Calculated properties

Compound	Space group	System	Functional	Remark	Result	measured
intermetallic Cr₅Mn	-	thin film exposing the (100) face, ≈13-Å-thick layer, film plane {100} in the underlying cubic frame, outermost Cr exchanged for Mo	hybrid DFT (HSE06)	-	density of states within about 0.2 eV of the Fermi level 0.560 states/eV per atom	-
rutile GeO₂	-	selenium atom occupying an oxygen lattice site (Se_O), 1 out of 32	DFT (r2SCAN)	-	calculated widest gap near the Fermi level 1.378 eV; calculated gap between filled and empty levels 1.378 eV	undoped GeO2 (rutile, P42/mnm): band gap 4.68 eV (10 K, optical absorption)
LaCoGeN(100)	P4/nmm	3.8 Å thick film	r²SCAN+rVV10	-	surface energy 1.47 J/m²	-
intermetallic MgIr₂Sn₂	P3̄m1	-	DFT (PBEsol)	-	elastic constant C33 295.5 GPa; elastic constant C44 54.34 GPa; Poisson's ratio (Hill average) 0.320; longitudinal speed of sound in a polycrystal 4.328 km/s; transverse speed of sound in a polycrystal 2.227 km/s; elastic Debye temperature 280.0 K	-
ThCd2	P6/mmm	-	rev-vdW-DF2	doubtful	density of states within about 0.2 eV of the Fermi level 0.866 states/eV per atom; mean Fermi velocity 4.293 10⁵ m/s	-
cobalt vanadium oxide (CoVO₄)	C2/m	tin atom occupying a vanadium lattice site (Sn_V), 1 out of 6	DFT (r2SCAN)	-	substitution energy 5.47 eV	-
silver thallium sulfide (AgTlS)	Pnma	(010) face, 8.7 Å thick film	DFT (PBEsol)	-	electron affinity 3.79 eV	-
cesium iridium oxide (Cs₃IrO₄)	I4/mmm	chlorine atom occupying an oxygen lattice site (Cl_O), 1 out of 16	MACE-MPA-0 (machine-learned potential)	-	substitution energy -0.11 eV	-
FeNiCu2	P4mm	(110) surface, 5.3 Å film	DFT (r2SCAN)	-	mean distance to the nearest neighbour 2.454 Å; distance between the film's outermost nuclei 3.550 Å; shortest distance between two atoms 2.409 Å	-
HfSeTe	Pm	phosphorus atom occupying a selenium lattice site (P_Se) (site 2 of 4), 1 out of 8	DFT (r2SCAN)	-	density of states within about 0.4 eV of the Fermi level 0.193 states/eV per atom	-
ordered Sn₀.₅Ge₀.₄Si₀.₁	Cm	antimony atom occupying a tin lattice site (Sb_Sn) (site 5 of 5), x_Sb = 10%	DFT (PBEsol)	-	density of states within about 0.4 eV of the Fermi level 0.249 states/eV per atom	-
SnPtS₃Se	Cm	isolated sheet, thickness of 2 layers	HISS+SOC	doubtful	electron affinity 4.74 eV	-
ordered Mg₀.₂Zn₀.₈Rh(110)	P4/mmm	6.4 Å thick film	HISS	doubtful: it includes the strain energy of another functional's geometry	surface energy 1.90 J/m²	-
ordered InSe₀.₇₅S₀.₂₅	Pm	isolated sheet, 1-layer slab	rVV10	-	cleavage energy 0.33 J/m²	-
cesium cadmium arsenide (CsCdAs)	P4/nmm	-	DFT (PBEsol)	-	shear modulus (Hill average) 14.16 GPa; Young's modulus (Hill average) 34.83 GPa; elastic constant C11 56.25 GPa; elastic constant C12 9.66 GPa; elastic constant C13 11.95 GPa; elastic constant C33 25.53 GPa	-
ordered WSe₀.₅Te₁.₅	Pm	isolated sheet, thickness of 4 layers	r²SCAN+D3(BJ)	doubtful	work function 4.44 eV	-
intermetallic ScHfPt₆	P4/mmm	neutral hafnium monovacancy (V_Hf), 32 atoms/cell	DFT (PBEsol)	-	mean outward shift of the defect site's first shell of neighbours -0.028 Å; largest shift of a host atom 0.032 Å	-
L21 ZrRu₂Sn	-	aluminum atom occupying a tin lattice site (Al_Sn), 1 out of 8	DFT (r2SCAN)	-	density of states within about 0.4 eV of the Fermi level 0.268 states/eV per atom	-
GeCu₂O₄	C2/c	tin atom occupying a germanium lattice site (Sn_Ge), 1 out of 4	BEEF-vdW	-	net spin moment of the cell 0.000 μB; largest spin moment on one atom 0.584 μB	-
intermetallic CaPtSn(101̄0)	P6̄2m	12.7 Å thick film	hybrid DFT (HSE06)	-	work function 3.03 eV	-
ruthenium iridium silicide (Ru₂IrSi₃)	P4/mmm	-	DFT (PBEsol)	-	density of states within about 0.4 eV of the Fermi level 0.568 states/eV per atom	-
intermetallic Ag₇Cu₃(010)	Amm2	6.0 Å thick film	EAM (force field)	-	surface energy 0.99 J/m²	-
Zr2CoPtCu2Al2	P-4m2	-	hybrid DFT (HSE06)	-	calculated band gap 0.00 eV	-
Sn5S4Se6	P3m1	In substituting for Sn (site 4 of 5), 1 in 15	mBEEF	-	calculated widest gap near the Fermi level 0.818 eV; calculated gap between filled and empty levels 0.000 eV	undoped SnS0.8Se1.2 (alloy, P-3m1): band gap 1.53 eV (300 K, piezoreflectance)